First-principles data

Compound	Space group	Case	Method	Remark	Result	measured
TiNbP₂	P-3m1	-	PBEsol+SOC	-	mean density of states in a window of roughly ±0.2 eV centred on EF 0.729 states/eV per atom; mean magnitude of the group velocity on the Fermi surface 3.095 10⁵ m/s	-
Hg₂Zn₄SeTe₅	P3m1	-	GGA-PBEsol	-	ΔEf -0.32 eV/atom	-
TaNb₂Ti₂Mo	Cmmm	-	r²SCAN	-	ρ_calc 8.957 g/cm3; average nearest-neighbor distance ⟨dNN⟩ 2.784 Å; unit-cell edge length a 3.238 Å; b lattice parameter 4.647 Å; unit-cell parameter c 13.76 Å; avg. NN distance at the Ti site (8 neighbors) 2.837 Å	-
YO₂	C2/m	-	r²SCAN	without LO-TO splitting	ω_max(Γ) 898 cm-1	-
IrGe2	Pnnm	-	r²SCAN	-	electron-phonon interaction constant lambda 0.590; electron mean free path at 300 K 4.857 nm	-
BaCa₂MgO	P4/mmm	-	OFR2	-	V/N 27.0 A^3/atom	-
Sc2CdO4	R3m	on the lattice of Sc2ZnO4	GGA-PBEsol	-	static relative permittivity 16.5	-
SrMg₂Bi₂	Fmmm	-	SCAN+rVV10	-	V/N 30.3 A^3/atom	-
Ta₆C₅	C2/m	+1% (001) biaxial strain	GGA-PBEsol	-	mean density of states in a window of roughly ±0.4 eV centred on EF 0.317 states/eV per atom; energy difference ΔE with respect to the unstrained lattice 3.912 meV atom⁻¹; mean in-plane stress σ∥ (positive = tensile) 5.191 GPa	-
LaNiPdAs₂	I-4m2	+1.5% (110) biaxial strain	GGA-PBEsol	-	εzz (z normal to the (110) plane) -1.537 %	-
CaCdZn2S4	Amm2	+1.5% uniaxial strain along [100], other dimensions held	r²SCAN	without LO-TO splitting	ω_max(Γ) 315 cm-1	-
Fe₂PtPd	P4/mmm	+2.4% biaxial strain in (001), no Poisson relaxation	HISS	doubtful: it relaxed to a cell whose proportions differ from the given one's by over 8%; without LO-TO splitting	ω_max(Γ) 201 cm-1	-
Li₂TiF₆ (lithium hexafluorotitanate)	P-31m	shear strain of +3.38% between the [0001] and [1-100] directions	WC	-	theoretical lowest direct bandgap 4.807 eV	-
WOF4	I4	-	rVV10	-	V/N 13.8 A^3/atom	WOF4 (C2/m): volume 14.86 Å³/atom (diffraction)
Ba8SbP3	Amm2	-	TM	doubtful: it includes the strain energy of another functional's geometry	ΔEf -0.83 eV/atom	-
CdGeP₂ (cadmium germanium phosphide)	I-42d	same cell size and shape as CdGeAs₂	HISS+SOC	-	theoretical lowest direct bandgap 1.220 eV	unstrained CdGeP2 (chalcopyrite, I-42d): band gap 1.72 eV (298 K, direct)